| formula | space group | functional | cell volume per atom [Å³ per atom] | measured |
|---|---|---|---|---|
| scheelite-type hafnium germanate | - | HSEsol | 10.1 | volume 10.34 Å³/atom (diffraction) |
| Ni5Sn12 | P4/mmm | DFT-r2SCAN | 21.2 | - |
| NaMgSbO₄ | Pnma, #62 | DFT-r2SCAN | 11.4 | - |
| Ac2MgHfSe6 | P21/c | r2SCAN+rVV10 | 26.6 | - |
| W₇PoO₂₄ | P1, #1 | DFT-HSE06 | 13.6 | - |
| Fe₇Ir₆Sb₇ | R3, #146 | DFT-r2SCAN | 18.8 | - |
| BaY2Te4 | Pnma | r2SCAN+rVV10 | 35.3 | volume 34.95 Å³/atom (diffraction) |
| BiGe₃Te₄ | Pm, #6 | optB86b-vdW | 28.8 | - |